Simulation summary

W5B21 (P63/m) / optB86b-vdW / length of lattice vector a 8.990 Å / cell parameter along the c axis 6.359 Å
tetragonal cerium dicarbide / r2SCAN meta-GGA / atomization energy per atom 6.72 eV atom⁻¹
CeOs4P12 (Im-3) / r2SCANh / theoretical direct gap Eg^dir 0.57 eV; vs measured: optical gap = 0.3 eV (filled skutterudite, optical)
cuprous fluoride (CuF) (F-43m) / r2SCAN+D4 / volume per atom 13.5 Å³ per atom
In2BP3O12 (P63/m) / r2SCAN+D4 / volume per atom 12.5 Å³ per atom; vs measured: volume = 12.42 Å³/atom (293 K, diffraction)
scheelite-type SrMoO4 (I41/a) / HSE06 hybrid DFT / ΔEf -2.58 eV atom⁻¹; vs measured: formation enthalpy = -1561.1 kJ/mol (298 K)
manganese aluminum oxide spinel / revTPSS / spin magnetic moment of Mn 3.87 μB; vs measured: ordered moment = 3.3 μB (spinel, for Mn, neutron diffraction)
tantalum nickel sulfide (Ta2NiS5) (Cmcm) / MS2 / length of lattice vector a 3.403 Å / b lattice parameter 13.091 Å / cell parameter along the c axis 15.065 Å; vs measured: a = 3.415, b = 12.146, c = 15.097 Å (orthorhombic, earlier experimental structure determination, on the paper's own axes)